Calculated properties

MnZr$_{2}$Cl$_{6}$ in No. 12 by r²SCAN+U => largest atomic moment 4.46 μB, magnetisation 0.00 T, lead of parallel spins over the best other order -6 meV per magnetic atom
NbBe$_{12}$ in No. 139 by GGA-PBE => volume 8.7 Å³ per atom
TaIrSb in No. 62 by GGA-PBE => net moment 0.00 μB per atom
CrAsO$_{4}$ in No. 14 by PBE+U => volume 9.9 Å³ per atom
CdI2-type TiCl$_{2}$ in No. 164 by r²SCAN+U+rVV10 => energy of formation -1.88 eV per atom [measured: formation enthalpy -513.8 kJ/mol (298 K)]
SrCaMg2Si2 in P4mm by r²SCAN => energy of formation -0.47 eV per atom
KNa(NO$_{3}$)$_{2}$ in No. 148 by r²SCAN+rVV10 => density 2.25 g/cm³, energy above competing phases 16 meV/atom, cohesive energy 3.94 eV/atom
CaSnF$_{6}$ in No. 148 by r²SCAN+rVV10 => volume 15.0 Å³ per atom
K$_{3}$Fe$_{2}$Cl$_{9}$ in No. 5 by r²SCAN+U => largest atomic moment 3.97 μB, magnetisation 0.00 T, lead of parallel spins over the best other order -40 meV per magnetic atom
W$_{12}$P$_{7}$ in No. 174 by GGA-PBE => net moment 0.00 μB per atom
KThF$_{5}$ in No. 19 by r²SCAN => volume 14.6 Å³ per atom
NaRaAs in No. 189 by r²SCAN+rVV10 => net moment 0.00 μB per atom
SrFe$_{5}$NbO$_{11}$ in No. 186 by r²SCAN+U => calculated band gap 2.00 eV
NaAgSnSe$_{2}$ in No. 31 by HSEsol => calculated least direct gap 0.67 eV, density 5.79 g/cm³, energy above competing phases 28 meV/atom
NaLiBe$_{2}$N$_{2}$ in No. 41, compare: mixture by PBEsol against the same mixture => energy in PBEsol above the mixture of its competing phases 25 meV per atom
Ti4Co4Be2Si5 in I4/mmm by r²SCAN => volume 12.2 Å³ per atom
K$_{3}$CuF$_{6}$ in No. 14 by r²SCAN (remark: the magnetic order is undecided) => net moment 0.00 μB per atom
Tl2NiF4 in I4/mmm by HSE06 => calculated least direct gap 4.54 eV
FeCl$_{3}$ in No. 71 by r²SCAN+U+rVV10 => energy of formation -0.99 eV per atom [measured: FeCl3 (R-3): formation enthalpy -96.4 kcal/mol (291 K)]
AgGaSi2P4 in I-4 by HSEsol => volume 19.1 Å³ per atom
NaCrTi$_{3}$O$_{8}$ in No. 8, element: Li by r²SCAN+U => calculated band gap once filled with Li 0.90 eV
hexagonal La$_{2}$O$_{2}$S by r²SCAN => shear modulus 53 GPa, Young's modulus 135 GPa
Lu$_{3}$ScO$_{6}$ in No. 146 by r²SCAN => density 8.45 g/cm³, energy above competing phases 48 meV/atom, cohesive energy 7.22 eV/atom
LaSe$_{2}$ in No. 14 by G0W0 with spin-orbit coupling => calculated band gap 0.83 eV [measured: LaSe2 (P21/c): band gap 1.06 eV (film, optical transmission)]